{"formula": "InCuAu", "sg": "P63/mmc, no. 194", "xc": "DFT-LDA", "electronic DOS in a window of about ±0.2 eV centered on the Fermi energy [states/eV per atom]": 0.194}
{"formula": "ordered W0.75Mo0.25O2", "sg": "P-6m2, no. 187", "xc": "rev-vdW-DF2", "V/N [Å³ per atom]": 11}
{"formula": "Hf2AlLiO6", "sg": "P4/mmm, no. 123", "xc": "DFT (PBEsol)", "enthalpy of formation [eV per atom]": -2.5}
{"formula": "MoV3", "sg": "Fm-3m, no. 225", "xc": "r2SCAN meta-GGA", "remark": "without LO-TO splitting", "maximum zone-center phonon frequency (no LO-TO splitting) [1/cm]": 288}
{"formula": "YNbCoNi", "sg": "Amm2", "case": "at 6 GPa", "xc": "DFT (PBEsol)", "computed band gap Eg [eV]": 0.0}
{"formula": "ordered Sn0.5Ge0.5S2", "case": "ultrathin sheet", "xc": "DFT-LDA", "electron affinity χ [eV]": 5.9}
{"formula": "WReS4", "sg": "P-6m2", "xc": "vdW-DF-cx", "remark": "doubtful: it includes the strain energy of another functional's geometry", "enthalpy of formation [eV per atom]": -0.7}
{"formula": "InBAs2", "sg": "R3m, no. 160", "xc": "DFT-LDA", "V/N [Å³ per atom]": 20}
{"formula": "NbAs2", "sg": "C2/m, no. 12", "case": "started as C2/m", "xc": "DFT (PBEsol)", "remark": "doubtful: it includes the strain energy of another functional's geometry", "enthalpy of formation [eV per atom]": -0.5}
{"formula": "ZnSiN2", "sg": "R-3m, no. 166", "case": "-2% biaxial strain in the (0001) plane", "xc": "SevenNet-l3i5 (machine-learned potential)", "total energy per atom referenced to zero strain [meV/atom]": 16.03, "average in-plane stress (σxx + σyy)/2 (tensile > 0) [GPa]": -15.11}
{"formula": "Nb2O5", "sg": "Pbam, no. 55", "xc": "DFT (PBEsol)", "arithmetic mean of the Voigt and Reuss shear moduli [GPa]": 19.50, "Hill Young's modulus EH [GPa]": 44.67, "Poisson's ratio from the Hill-averaged bulk and shear moduli": 0.145, "speed of sound (longitudinal, polycrystalline) [km/s]": 3.594, "shear sound speed (polycrystalline) [km/s]": 2.315, "lab value": "Nb2O5 (P2/m): shear modulus = 58.5 GPa (polycrystal, 295 K, sonic resonance), Poisson's ratio = 0.32 (polycrystal, 295 K, sonic resonance); Nb2O5 (phase not stated): Young's modulus = 180 GPa (298 K)"}
{"formula": "Ba2Sc4HfZrO12", "sg": "Pm", "case": "at 4 GPa", "xc": "optB88-vdW", "computed direct gap Eg,dir [eV]": 3.568}
{"formula": "Zn2Cd2S3Se", "sg": "P3m1, no. 156", "xc": "DFT (PBEsol)", "enthalpy of formation [eV per atom]": -0.7}
{"formula": "ZnSiPSb", "sg": "Pmm2, no. 25", "xc": "PET-MAD-S 1.6 (machine-learned potential)", "enthalpy of formation [eV per atom]": -0.1}
{"formula": "LuScBi2O6", "sg": "P3m1, no. 156", "xc": "DFT-LDA", "average electron effective mass [m₀]": 0.39}
{"formula": "ordered Al0.25Ga0.75N", "sg": "Cm, no. 8", "case": "+1.5% shear strain between [001] and [010]", "xc": "PBE0@PBE", "computed direct gap Eg,dir [eV]": 4.549, "lab value": "Al0.25Ga0.75N (alloy, P63mc): band gap = 3.95 eV (film, 106 nm, 300 K, spectroscopic ellipsometry)"}
{"formula": "Al2BiTiO6", "sg": "R3, no. 146", "xc": "CHGNet 0.3.0 (machine-learned potential)", "elastic tensor component C44 [GPa]": 44.79, "Poisson's ratio from the Hill-averaged bulk and shear moduli": 0.315, "speed of sound (longitudinal, polycrystalline) [km/s]": 5.109, "shear sound speed (polycrystalline) [km/s]": 2.657, "elastic-constant Debye temperature TD [K]": 402.5}
{"formula": "TaLaBa2O6", "sg": "R-3, no. 148", "case": "+4.5% biaxial strain in the (0001) plane", "xc": "r2SCAN meta-GGA", "lowest ω_opt(Γ) (< 0 if imaginary) [1/cm]": 74.17}
{"formula": "Be2PbGe2", "sg": "P4/nmm, no. 129", "xc": "DFT-LDA", "unit cell dimension a [angstrom]": 4.018, "c-axis length [angstrom]": 10.05, "mass per unit volume [g/cm³]": 7.584, "mean nearest-neighbor separation [angstrom]": 2.509, "distance from lead to the closest atom in its first coordination shell [angstrom]": 3.047, "longest Pb–X distance (X = first-shell neighbor) [angstrom]": 3.291}
{"formula": "Pd3Gd", "sg": "Pm-3m, no. 221", "case": "+1.6% biaxial strain in the (110) plane", "xc": "DFT (PBE)", "remark": "doubtful", "electronic DOS in a window of about ±0.2 eV centered on the Fermi energy [states/eV per atom]": 0.409, "spin polarization ratio near the Fermi energy [%]": -0.27}
{"formula": "orthorhombic SiSe2", "case": "+3% biaxial strain in the (100) plane, other dimensions held", "xc": "DFT-LDA", "remark": "doubtful: it relaxed to a cell whose proportions differ from the given one's by over 8%", "lowest ω_opt(Γ) (< 0 if imaginary) [1/cm]": 50.61}
{"formula": "Cr2VWMn4", "sg": "R-3m", "case": "+2.25% biaxial strain in the (0001) plane", "xc": "LDA+SOC", "electronic DOS in a window of about ±0.2 eV centered on the Fermi energy [states/eV per atom]": 1.442}
{"formula": "GaTlF4", "sg": "I-4m2, no. 119", "xc": "DFT (PBE)", "V/N [Å³ per atom]": 19}
{"formula": "Ga2Mg2O5", "sg": "P21/m, no. 11", "xc": "PBE0@PBE", "computed band gap Eg [eV]": 5.0}
{"formula": "CaCN2", "sg": "R-3m, no. 166", "xc": "DFT (PBE)", "harmonic average of the effective mass of holes over crystal directions [m₀]": 0.888}
{"formula": "GaTlS2", "sg": "I4/mcm, no. 140", "xc": "r2SCAN meta-GGA", "remark": "doubtful", "harmonic average of the effective mass of holes over crystal directions [m₀]": 0.762}
{"formula": "Al2Zr", "sg": "Fd-3m, no. 227", "xc": "DFT (PBE)", "enthalpy of formation [eV per atom]": -0.5, "lab value": "Al2Zr (P63/mmc): formation enthalpy = -162 kJ/mol (Knudsen effusion)"}
{"formula": "Hf2BiNaO6", "sg": "R3, no. 146", "xc": "r2SCAN meta-GGA", "V/N [Å³ per atom]": 13}
{"formula": "SnZrMg4O8", "sg": "P2/m, no. 10", "xc": "DFT-LDA", "computed band gap Eg [eV]": 3.5}
{"formula": "AlTlSb2", "sg": "P-4m2, no. 115", "xc": "PET-OMAD-S (machine-learned potential)", "bulk modulus [GPa]": 44}
{"formula": "Ga5AlP6", "sg": "C222", "case": "+2.4% biaxial strain in the (001) plane, other dimensions held", "xc": "r2SCAN meta-GGA", "computed direct gap Eg,dir [eV]": 1.828}
{"formula": "vacancy-ordered double perovskite Cs2TeCl6", "case": "+2% biaxial strain in the (001) plane", "xc": "DFT (PBE)", "computed band gap Eg [eV]": 2.6, "lab value": "unstrained Cs2TeCl6 (Fm-3m): optical gap = 2.51 eV (powder, optical absorption edge)"}